Within r²SCAN, Hf6PbSn in Pm-3 is found to have a volume of 22 Å³ per atom.

Within r²SCAN+rVV10, RaPb$_2$Cl$_6$ in P$\bar{3}$m1 is found to have a volume of 30 Å³ per atom.

Within r²SCAN, AgCdVO$_4$ in I$\bar{4}$ is found to have a volume of 17 Å³ per atom. As measured, AgCdVO4 (Pnma) has a volume of 13.29 Å³/atom (diffraction).

Within r²SCAN, TiFeGe in F$\bar{4}$3m is found to have a volume of 16 Å³ per atom.

LiHgBi in F$\bar{4}$3m was studied in r²SCAN, where its volume equals 26 Å³ per atom.

Within r²SCAN, ErCuSi in P63/mmc is found to have a volume of 18 Å³ per atom. In experiments on it, the volume is 17.96 Å³/atom (diffraction).

LuMgPd$_2$ in P4/mmm was studied in r²SCAN, where its volume equals 18 Å³ per atom.

CaWO4 in I41/a was studied in HSE06, where its volume equals 13 Å³ per atom. Experimentally, it has a volume of 13.03 Å³/atom (diffraction).

Within r²SCAN, Mg$_2$Hg$_2$Al in P3 (spin-paired calculation) is found to have a volume of 20 Å³ per atom.

CuAuBr$_4$ in I$\bar{4}$ was studied in r²SCAN+rVV10, where its volume equals 29 Å³ per atom.

CsHBr$_4$ in C2/m was studied in r²SCAN, where its volume equals 33 Å³ per atom.

Within r²SCAN+rVV10, KBrCl$_4$ in I4/mcm is found to have a volume of 29 Å³ per atom.